First-principles data

LiSc2Ru(1 1 1) surface (Fm-3m, cubic), alt. termination
functional: r2SCAN
surface energy γ: 1.27 J/m^2

orthorhombic osmium diboride (Pmmn, orthorhombic)
functional: r²SCAN+rVV10
ρ: 12.88 g/cm^3
ΔE vs. competing phases: -2 meV/atom
cohesion energy: 7.29 eV atom⁻¹
DOS at the Fermi level: 0.18 per eV per atom
experimental value: density = 12.83 g/cm³ (orthorhombic, theoretical density)

Ga27As26Se (F-43m, cubic)
functional: r2SCAN
E_f: -0.44 eV atom⁻¹

Ce2SbTe (P4/mmm)
functional: r²SCAN+rVV10
highest magnetic moment on any atom: 1.11 μ_B
spontaneous magnetization: 0.20 T
absolute spin polarisation at the Fermi level: 43 %
ferromagnetic stabilization energy relative to the lowest competing magnetic order: 4 meV per magnetic atom

Ca2Ir2Cd (Immm), (001) surface
functional: r2SCAN
surface energy γ: 0.93 J/m^2

Ca2MgIr2(1 1 2) surface (Immm, orthorhombic)
functional: r2SCAN
WF: 3.49 eV

CuMg26O27 (I4/mmm)
functional: HSE06
average volume per atom: 9.3 Å^3/atom

high-temperature monoclinic bismuth(III) phosphate
functional: r2SCAN
elongation of the Wulff shape: 1.04
degree of flatness of the equilibrium particle shape: 1.16
dominant facet family's share of the equilibrium crystal shape (ECS) area: 37 %
mean specific surface energy of the Wulff polyhedron: 0.49 J/m^2
formation energy of a 5-nanometer particle: -2.029 eV atom⁻¹
sphericity of the Wulff shape: 0.80

Zn16PoS15(1 1 0) surface (I-43m, cubic), alt. termination
functional: r2SCAN
surface energy γ: 0.87 J/m^2

Mg26CrO27 (I4/mmm, tetragonal)
functional: r2SCAN
E_f: -2.94 eV atom⁻¹

CaRhSn2(0 1 0) surface (Cmcm, orthorhombic)
functional: r²SCAN+rVV10
surface energy γ: 0.88 J/m^2

SrIr2Si2 (I4/mmm, tetragonal)
functional: r²SCAN+rVV10
ρ: 9.97 g/cm^3
ΔE vs. competing phases: -127 meV/atom
cohesion energy: 6.30 eV atom⁻¹
DOS at the Fermi level: 0.24 per eV per atom

BaRhIn2 (Cmcm, orthorhombic)
functional: r²SCAN+rVV10
E_f: -0.59 eV atom⁻¹

LiSn3(1 0 5) surface (I4/mmm, tetragonal)
functional: r²SCAN+rVV10
WF: 3.97 eV

zinc-blende gallium(III) arsenide
functional: r2SCAN
average volume per atom: 22.7 Å^3/atom
experimental value: volume = 22.59 Å³/atom (diffraction)

YTa3O9 (Pmc21), neutral O vacancy
functional: r2SCAN
vacancy-induced change in total magnetic moment: 0.00 μ_B

CdZn3Se4 (P-43m)
functional: r2SCAN
E_f: -0.81 eV atom⁻¹

Ba2CuO2Br (R-3m, rhombohedral)
functional: r²SCAN+rVV10
theoretical E_g (direct): 2.49 eV

zircon-type tantalum orthoborate
functional: r2SCAN
ρ: 8.00 g/cm^3
ΔE vs. competing phases: -64 meV/atom
cohesion energy: 7.14 eV atom⁻¹
experimental value: density = 7.86 g/cm³ (behierite)

ScAu4 (I4/m, tetragonal)
functional: r2SCAN
average volume per atom: 17.7 Å^3/atom

Y2Ir2Cd (Immm, orthorhombic)
functional: r2SCAN
theoretical VBM–CBM gap: 0.00 eV

Sr2AuO2Br(0001) surface (R-3m, rhombohedral)
functional: r²SCAN+rVV10
surface energy γ: 0.63 J/m^2

Na7Lu8CuS16 (Cm, monoclinic)
functional: HSE06
E_f: -1.94 eV atom⁻¹

Sc2Au3 (I4/mmm)
functional: r2SCAN
rigidity modulus: 44 GPa
E: 118 GPa